Calculated properties

formula & space group & system & theory & remark & result & experimental value \\
\hline
ordered InTe$_{0.75}$S$_{0.25}$ & #65 & (001) plane strained biaxially by -0.8% & PET-MAD-S 1.6 (machine-learned potential) & - & energy relative to the unstrained structure 0.692 meV/atom; direction-averaged in-plane stress σ$_{ip}$ (positive for tension) -0.433 GPa & - \\
Ga$_2$AlN$_3$ & #156 & - & GLLB-SC & - & hole eff. mass (directional harmonic avg.) 0.510 m₀ & - \\
ordered Ge$_{0.5}$SiSn$_{0.5}$C & #8 & (100) plane strained biaxially by +1.5% & PBE & - & lattice parameter a 11.49 angstrom; b-axis length 3.537 angstrom; lattice parameter c 5.178 angstrom; density 4.730 g/cm^3; mean nearest-neighbour distance 2.047 angstrom; d$_{min}$(Si–first shell) 1.911 angstrom & - \\
Ge$_3$TiO$_8$ & #12 & - & PBEsol & - & frequency of the lowest Γ-point optical mode (negative values denote imaginary frequencies) 117.6 cm^-1; direction-averaged optical dielectric constant 5.205; long-wavelength index of refraction (isotropic average) 2.281 & - \\
CdSn$_5$Se$_6$ & #35 & uniaxial strain ∥ [010]: -0.5% & LDA & - & average DOS within approximately ±0.4 eV of the Fermi level 0.186 states/eV per atom & - \\
ordered BiTa$_{0.5}$Nb$_{0.5}$O$_4$ & #6 & uniaxial strain ∥ [100]: +3% & PBEsol & - & lattice parameter a 4.697 angstrom; b-axis length 3.216 angstrom; lattice parameter c 11.33 angstrom; density 7.958 g/cm^3; mean nearest-neighbour distance 2.038 angstrom; d$_{min}$(Ta–first shell) 1.899 angstrom & - \\
Ge$_2$VSbTe$_5$ & #156 & - & HSE03 & - & largest single-site spin moment (m$_{max}$) 2.102 μB & - \\
ordered Mg$_{0.5}$Zn$_{0.5}$O & #160 & under an applied pressure of 12 GPa & PBE & - & lattice parameter a 3.184 angstrom; lattice parameter c 15.46 angstrom; density 4.467 g/cm^3; mean nearest-neighbour distance 1.937 angstrom; d$_{min}$(Zn–first shell) 1.952 angstrom; largest Zn–ligand distance in the first coordination shell 1.959 angstrom & - \\
ordered BaZr$_{0.5}$Ti$_{0.5}$Se$_3$ & #164 & under an applied pressure of 1.5 GPa & PBE & - & average DOS within approximately ±0.2 eV of the Fermi level 0.310 states/eV per atom & - \\
ordered Mg$_{0.2}$Cd$_{0.8}$Ag & #123 & (110) in-plane biaxial strain of -3%, no out-of-plane cell relaxation & r²SCAN & - & average DOS within approximately ±0.2 eV of the Fermi level 0.232 states/eV per atom; energy relative to the unstrained structure 24.84 meV/atom; direction-averaged in-plane stress σ$_{ip}$ (positive for tension) -7.520 GPa & - \\
Bi$_2$RuVO$_6$ & #123 & - & r²SCAN & doubtful: it includes the strain energy of another functional's geometry & formation energy per atom -1.31 eV/atom & - \\
ordered In$_{0.5}$Ga$_{0.5}$As$_{0.5}$Sb$_{0.5}$ & #25 & - & PBEsol & - & arithmetic mean of the Voigt and Reuss shear moduli 27.62 GPa; Hill-averaged Young's modulus 70.58 GPa; Poisson's ratio ν$_H$ in the Hill approximation 0.278; estimated Vickers hardness (empirical correlation) 4.170 GPa; speed of sound (longitudinal, polycrystalline) 4.013 km s⁻¹; transverse acoustic velocity v$_T$ in polycrystalline form 2.226 km s⁻¹ & - \\
AlB2-type CrB2 & P6/mmm & - & PBE & - & average DOS within approximately ±0.2 eV of the Fermi level 0.773 states/eV per atom; avg. Fermi velocity v$_F$ 2.827 10⁵ m/s; spin polarization near the Fermi level 53.77 %; largest single-site spin moment (m$_{max}$) 1.408 μB & ordered moment 0.5 μB (hexagonal C32 (AlB2-type), single crystal, for Cr, neutron scattering) \\
ordered Sn$_{0.4}$Si$_{0.6}$O$_2$ & #5 & - & HSE06@PBE & - & calculated bandgap 5.10 eV & - \\
bcc Fe & Im-3m & - & optB86b-vdW & - & average DOS within approximately ±0.2 eV of the Fermi level 0.974 states/eV per atom; avg. Fermi velocity v$_F$ 4.074 10⁵ m/s; spin polarization near the Fermi level 44.45 %; arithmetic mean of the Voigt and Reuss shear moduli 94.02 GPa; Hill-averaged Young's modulus 244.5 GPa; C$_{11}$ 298.1 GPa & shear modulus 82 GPa (α bcc), Young's modulus 197 GPa (298 K), C11 237 GPa (bcc, 250 K) \\
Al$_3$P$_2$As & #156 & - & SCAN & - & hole eff. mass (directional harmonic avg.) 0.335 m₀ & - \\
La2AlInGeSi & Imm2 & +1.5% uniaxial strain along [100], other dimensions held & PET-OMat-S (machine-learned potential) & - & energy relative to the unstrained structure 1.612 meV/atom; uniaxial tensile stress (negative in compression) 1.364 GPa & - \\
CoFe & P21/m & - & r²SCAN & - & magnetic moment per atom 2.30 Bohr magnetons per atom & CoFe (CuZn type, Pm-3m): saturation moment per atom 2.35 μB (0 K, ordered state) \\
PrAu2Cd & Fm-3m, no. 225 & +2.25% biaxial strain in the (001) plane, other dimensions held & PBEsol & not the ground state & mean nearest-neighbour distance 3.069 angstrom; d$_{min}$(Au–first shell) 3.069 angstrom; largest Au–ligand distance in the first coordination shell 3.069 angstrom & - \\
CdGeO$_2$I$_2$ & #25 & - & PBE+D3(BJ) & - & calculated bandgap 0.00 eV & - \\
tetragonal Pb2CuMgO4 & P4/mmm & - & rev-vdW-DF2 & - & average DOS within approximately ±0.2 eV of the Fermi level 0.129 states/eV per atom & - \\
Si (silicon) & #206 & (001) in-plane biaxial strain of +3%, no out-of-plane cell relaxation & PBE & - & calculated bandgap 0.00 eV & unstrained Si (Ia-3): band gap 0.03 eV (far-infrared transmission) \\
ordered PtNiGe$_{0.5}$Si$_{1.5}$ & #6 & (010) plane strained biaxially by +1% & PET-OMat-S (machine-learned potential) & - & volume 14.2 Å³ per atom & - \\
orthorhombic tridymite (silica) & #20 & (001) plane strained biaxially by +1.2% & PBE & - & frequency of the lowest Γ-point optical mode (negative values denote imaginary frequencies) 44.73 cm^-1; direction-averaged optical dielectric constant 2.164; long-wavelength index of refraction (isotropic average) 1.471 & unstrained SiO2 (amorphous): electronic permittivity 2.13 (293 K, square of refractive index); unstrained SiO2 (low-temperature quartz, P3121): refractive index 1.547 (at 589 nm, mean index) \\
ordered In$_{0.75}$Al$_{0.25}$Sb & #8 & (010) plane strained biaxially by +1% & PBEsol & - & volume 33.6 Å³ per atom & - \\
sulvanite Cu3NbS4 & P-43m & - & r²SCAN & - & arithmetic mean of the Voigt and Reuss shear moduli 27.18 GPa; Hill-averaged Young's modulus 67.42 GPa; C$_{11}$ 100.9 GPa; C$_{12}$ 14.46 GPa; C$_{44}$ 19.74 GPa & - \\
W$_2$AgPt & #25 & - & PET-OMat-S (machine-learned potential) & - & formation energy per atom 0.24 eV/atom & - \\
MgGeO$_3$ (magnesium metagermanate) & #155 & (11-20) in-plane biaxial strain of +1.6%, no out-of-plane cell relaxation & rigid-ion Morse (force field) & - & energy relative to the unstrained structure 7.000 meV/atom; direction-averaged in-plane stress σ$_{ip}$ (positive for tension) 6.848 GPa & - \\
AuBiSe$_2$ & #156 & - & PET-OMat-S (machine-learned potential) & - & formation energy per atom -0.06 eV/atom & - \\
KBiHf$_2$O$_6$ & #38 & (001) plane strained biaxially by +3% & PBE & - & volume 14.9 Å³ per atom & - \\
Hf7ZrC8 & C2/m & at 5 GPa & PET-OMat-S (machine-learned potential) & - & volume 12.3 Å³ per atom & - \\
Ta$_2$Al$_3$ & #83 & - & PBEsol & - & C$_{33}$ 205.4 GPa; C$_{44}$ 113.8 GPa & - \\